Computed values

Crystal  Symmetry  Case  Method  Remark  Calculated band gap [eV]  experiment
SnCN2  P63/mmc, No. 194  -  HSE06  doubtful  0.47  -
V5Al4  I4/mmm, No. 139  +1% equibiaxial strain in (110), other strain components zero  r²SCAN  -  0.00  -
stibnite Sb2S3  -  -  PBEsol  -  1.19  band gap 1.7 eV (orthorhombic, 300 K)
FeMoO4Cl  P4/nmm, No. 129  -  vdW-DF-C09  -  0.95  -
MgIn5O8  F-43m, No. 216  -  HSE06  -  0.00  -
W6AgSe8  R-3  on the lattice of Cr6AgSe8  PBEsol  -  0.00  -
In2Ga5As5Sb2  R3m, No. 160  1 GPa  PBEsol  -  0.00  -
chalcopyrite CdSiP2  -  uniaxial strain ε = -1.6% along [110]  GLLB-SC  -  2.44  unstrained CdSiP2 (I-42d): band gap 2.2 eV
Pb3Sn3S4Se2  P3m1, No. 156  -  HSE06  doubtful: the cells may differ in a second way, such as a distortion that only some of them made, so their differences needn't come from the stated change  0.40  -
SnTe  Pnma, No. 62  ε_biax = +2.4% in the (100) plane  r2SCAN+rVV10  -  0.75  unstrained SnTe (Fm-3m): band gap 0.18 eV
ZrRuCo4  F-43m, No. 216  ε_biax = +2% in the (001) plane  BEEF-vdW  -  0.00  -
TiPd2  I4/mmm  at 5 GPa  LDA  -  0.00  -
Fe2Co2Sn  R-3m  -  HSE06  -  0.00  -
Sr3N2  C2/m, No. 12  uniaxial strain ε = -1.5% along [100]  HSE06  -  1.58  -
NiTl2F6  P-3m1, No. 164  lattice parameters set to PdTl2F6 values  HSE06  -  2.46  -
MgGeN2  R-3m, No. 166  -  HSE06  -  3.86  MgGeN2 (Pna21): band gap 4.28 eV (film, optical transmittance)